First-principles data

| Crystal | Symmetry | Functional | ΔHf [eV atom⁻¹] | expt. |
|---|---|---|---|---|
| D022 VPt3 | I4/mmm | HSEsol | -0.57 | formation enthalpy = -110 kJ/mol, or -0.284 eV/atom (direct synthesis calorimetry at 1473 K) |
| LuRh2 Laves phase | - | optB86b-vdW | -0.74 | - |
| calcite-type GaBO3 | - | r2SCANh | -2.37 | - |
| B1 ZrN | - | rev-vdW-DF2 | -1.94 | formation enthalpy = -355.28 kJ/mol (298 K) |